Computed values

MACE-MPA-0 (machine-learned potential) run on Pd-Ni compound Pd2Ni5 (space group Immm) finished: Hill shear modulus = 77.74 GPa, Young's modulus E in the Hill approximation = 205.2 GPa, polycrystalline Poisson's ratio ν (Hill average) = 0.320, polycrystalline longitudinal sound velocity = 5.480 km/s, polycrystalline transverse sound velocity = 2.820 km/s, elastic Debye temperature θD = 407.5 K
GGA-PBEsol run on Ru2GeSi (space group P4/mmm), under biaxial strain of -1% in the (110) plane (remark: doubtful) finished: ⟨vF⟩ = 7.794 10⁵ m/s
revPBE+D3(BJ) run on AuCl (gold chloride), 2D slab, cell parameters taken from AuBr finished: hole effective mass (harmonic mean over directions) = 0.428 m0
GGA-PBEsol run on Mn-Fe-Pt compound MnFe6Pt (space group P4/mmm), +1% [110] uniaxial strain finished: average strain perpendicular to the loading direction = -0.348 %
rev-vdW-DF2 run on ZrSeTe (space group P-6m2) (remark: doubtful) finished: average DOS within approximately ±0.2 eV of the Fermi level = 0.416 states/eV per atom
LDA run on MgCdZnO3 (space group Cm), +1.5% biaxial strain in the (001) plane finished: CBM effective mass = 0.16 m0
LDA run on Y-Cd compound YCd (space group Pm-3m) finished: volume = 24.2 Å3/atom [experimental value: volume = 25.72 Å³/atom (diffraction)]
revPBE run on BeZnSe2 (space group P3m1) (remark: doubtful) finished: lowest optical phonon frequency at Γ (imaginary shown as negative) = 72.25 cm⁻¹
GGA-PBE run on Ni-Sn-Bi compound Ni3Sn3Bi (space group Cm) finished: volume = 19.2 Å3/atom
GGA-PBE run on Ga5AlN4P2 (space group P3m1), under biaxial strain of -1.5% in the (0001) plane finished: average DOS within approximately ±0.4 eV of the Fermi level = 0.076 states/eV per atom, strain energy per atom = 5.514 meV atom⁻¹, direction-averaged in-plane stress σip (positive for tension) = -4.004 GPa
LDA run on GaVCGe (space group P3m1) finished: average DOS within approximately ±0.2 eV of the Fermi level = 0.634 states/eV per atom, spin polarisation near the Fermi level = -18.78 %, highest spin magnetic moment among all atomic sites = 1.667 μ_B
GGA-PBE run on InBSbAs (space group P3m1) finished: volume = 23.7 Å3/atom
r²SCAN run on In (space group Pm-3m) finished: average DOS within approximately ±0.2 eV of the Fermi level = 0.513 states/eV per atom, ⟨vF⟩ = 14.20 10⁵ m/s
vdW-DF-cx run on WNbS2Se2 (space group P3m1) finished: average DOS within approximately ±0.2 eV of the Fermi level = 0.463 states/eV per atom
rev-vdW-DF2 run on Ti2Si3C3Sn2 (space group P3m1) finished: magnetic moment per atom = 0.08 μB/atom
CHGNet 0.3.0 (machine-learned potential) run on B2 IrAl finished: volume = 13.7 Å3/atom
GGA-PBEsol run on B2 AlPd, -1.6% [110] uniaxial strain finished: volumetric mass density = 7.894 g/cc, mean nearest-neighbor separation = 2.620 Å, shortest Pd–X distance (X in the first shell) = 2.620 Å, distance from palladium to the furthest atom in its first coordination sphere = 2.644 Å, average strain perpendicular to the loading direction = 0.627 % [experimental value: unstrained AlPd (cubic, Pm-3m): density = 7.812 g/cm³ (phase stable above 1128 K, X-ray)]
GGA-PBE run on LuNbO4 (lutetium niobium oxide) (space group Cmmm), cell parameters taken from LaNbO4 finished: hole effective mass (harmonic mean over directions) = 3.820 m0
GLLB-SC run on arsenopyrite-type RuSbS finished: CBM effective mass = 1.63 m0
PET-MAD-S 1.6 (machine-learned potential) run on CaAl2Ge2 (calcium aluminum germanide) (space group P-3m1) finished: volume = 21.6 Å3/atom [experimental value: volume = 21.68 Å³/atom (293 K, diffraction)]
r²SCAN run on IrPtGeSi (space group Pmn2_1) finished: average DOS within approximately ±0.2 eV of the Fermi level = 0.131 states/eV per atom
PET-OMat-S (machine-learned potential) run on Zr4CN3 (space group R-3m), under biaxial strain of -2.4% in the (0001) plane finished: volume = 12.0 Å3/atom
r²SCAN run on K-Ag-Au-Bi compound K4AgAuBi2 (space group C2/m), under biaxial strain of +1% in the (100) plane finished: length of lattice vector a = 8.151 Å, cell length b = 10.77 Å, unit-cell edge length c = 6.534 Å, volumetric mass density = 5.091 g/cc, mean nearest-neighbor separation = 3.207 Å, shortest Au–X distance (X in the first shell) = 2.761 Å
SevenNet-l3i5+D3(BJ) (machine-learned potential) run on BaSrTi2O6 (space group Amm2) finished: lowest optical phonon frequency at Γ (imaginary shown as negative) = -46.94 cm⁻¹